DFT results

crystal & symmetry & case & functional & heat of formation [eV/atom] & expt. \\
\hline
Fe$_{5}$O$_{8}$ & C2 & - & r²SCAN & -1.5 & - \\
Ca$_{2}$CuZn$_{2}$Sb$_{3}$ & P-3m1 & - & HSE & -0.7 & - \\
Na$_{2}$CdSnSe$_{4}$ & Pmn2$_{1}$ & - & r2SCAN+rVV10 & -0.8 & - \\
CrMnAs & F-43m & - & r²SCAN & -0.3 & - \\
Sr(ClO$_{4}$)$_{2}$ & C2/m & - & r²SCAN & -0.7 & Sr(ClO4)2 (phase not stated): formation enthalpy = -184.19 kcal/mol, or -0.72611 eV/atom (solution calorimetry) \\
filled beta-cristobalite-type CsTaN$_{2}$ & - & - & GGA-PBE & -0.9 & - \\
NaIn(TeO$_{3}$)$_{2}$ & Pbca & - & r2SCAN+rVV10 & -1.5 & - \\
HgWF$_{6}$ & R-3 & no spin & r2SCAN+rVV10 & -2.5 & - \\
GaBS3 & Cc & - & HSEsol & -0.6 & - \\
PdRuF$_{7}$ & P2$_{1}$ & - & r2SCAN+rVV10 & -1.7 & - \\
2H-NbS$_{2}$ & - & - & optB86b-vdW & -1.1 & NbS2 (phase not stated): formation enthalpy = -356 kJ/mol (298.15 K) \\
Ag$_{3}$BiS$_{3}$ & R3c & - & r2SCAN+D4 & -0.2 & - \\
Li3Y2As2P & R-3m & - & r2SCAN+rVV10 & -1.3 & - \\
simple cubic Sb & - & - & GGA-PBE & 0.0 & Sb (amorphous, IV, explosive): formation enthalpy = 2.54 kcal/mol, or 0.11 eV/atom (298 K, relative to crystalline Sb III) \\
NaAg3O2 & Ibam & - & r2SCAN+rVV10 & -0.6 & - \\
YRh$_{2}$ & Fd-3m & - & r²SCAN & -0.8 & formation enthalpy = -196.2 kJ/mol (powder, direct synthesis calorimetry at 1473 K) \\
Cs$_{4}$Na$_{2}$Tl$_{2}$Pb$_{7}$ & C2 & - & r²SCAN & -0.3 & - \\
hematite (Fe$_{2}$O$_{3}$) & - & - & PBE+U & -1.7 & formation enthalpy = -824.2 kJ/mol (haematite, 298.15 K) \\
SrCaSeS & P4mm & - & r²SCAN & -2.4 & - \\
Pb$_{3}$IF$_{5}$ & P4/n & - & GGA-PBE & -2.0 & - \\
MoCl$_{3}$ & P-62m & - & vdW-DF3-opt2 & -1.1 & MoCl3 (α, C2/m): formation enthalpy = -403.3 kJ/mol (298.15 K) \\
AgI$_{2}$(AsF$_{6}$) & P2/m & - & GGA-PBEsol & -1.5 & - \\
FrBa$_{2}$NpO$_{6}$ & P-1 & no spin & r²SCAN & -2.8 & - \\
CuPtF6 & P-1 & - & r²SCAN & -1.7 & - \\
MgV$_{4}$O$_{5}$ & I4/mmm & - & r²SCAN & -2.4 & - \\
CuAl$_{2}$PN$_{4}$ & I-4 & - & r2SCANh & -1.0 & - \\
RaCuO2 & Cmcm & - & r²SCAN & -1.8 & - \\
ThTi2N4 & P2/c & - & r²SCAN & -1.7 & - \\
Mg$_{2}$Ru$_{5}$Sn$_{2}$Sb & Cm & - & r²SCAN & -0.2 & - \\
Ni2P2O7 & P-31m & - & r2SCAN+U & -2.1 & - \\
SrCu$_{2}$O$_{3}$ & P4/mmm & - & r²SCAN & -1.3 & - \\
Mg2CdAs2 & Pm & - & r2SCAN+rVV10 & -0.5 & - \\